[r2SCAN+U] mcconnellite (cuprous chromite): volume = 11 Å³/atom; vs lab value: volume 10.91 Å³/atom (diffraction)
[r2SCANh] FeGe2 (space group I4/mcm): volume = 15 Å³/atom
[PBE+D3] diantimony tetroxide (space group Pna2₁, orthorhombic): volume = 13 Å³/atom; vs lab value: volume 12.81 Å³/atom (diffraction)
[rVV10] zinc-blende gallium(III) phosphide (space group F4̄3m, cubic): volume = 21 Å³/atom; vs lab value: volume 20.24 Å³/atom (diffraction)